B3PW91 run on BaSrCa2O2Te2 (P3m1, No. 156), +3.6% biaxial (0001) strain at constant perpendicular cell length finished: theoretical direct band gap = 3.265 eV
r²SCAN run on delafossite silver indium oxide (R-3m, No. 166), under uniaxial strain of -3% in the [11-20] direction, other dimensions fixed finished: theoretical direct band gap = 1.537 eV [experiment: unstrained AgInO2 (3-layer polytype, R-3m): smallest direct gap 3.0 eV (powder, diffuse reflectance)]
WC run on Ag2InBS4 (I-4) finished: theoretical direct band gap = 1.221 eV
r²SCAN run on BeAu2I3Br (Cm) (remark: doubtful: this method may have relaxed the cell to another structure than the given one) finished: theoretical direct band gap = 2.125 eV